Simulation summary

- ordered GaP0.2As0.8 (R3m): DFT (PBEsol) hole mass (harmonic mean over directions) 0.099 m_e
- yttrium scandium nitride Y3Sc4N7 (R-3m), ordered, space group R-3m, 29% unlike pairs: DFT (PBE) (remark: doubtful: the gap is so narrow that the bands may be crossed or inverted) theoretical smallest direct gap 0.711 eV
- ordered InSb0.75P0.25 (P-43m): DFT (PBE) formation energy -0.12 eV per atom
- monoclinic NaOH (P21/m), +1.5% biaxial strain in the (010) plane: CHGNet 0.3.0 (machine-learned potential) volume 11.5 Å³ per atom; vs observed: unstrained NaOH (P21/m): volume = 10.98 Å³/atom (diffraction)
- ZrMoTe8 (P422): DFT-LDA volume 28.8 Å³ per atom
- SbVO4 (Cmmm), cell parameters taken from SbNbO4: revPBE magnetic moment 0.21 μB per atom
- ordered InP0.4As0.6 (Imm2): PET-OMat-S (machine-learned potential) volume 28.3 Å³ per atom
- L21 Co2VSi, cell parameters taken from Co2FeSi: PET-OMat-S (machine-learned potential) lowest optical phonon at the zone centre (negative if imaginary) 201.3 cm⁻¹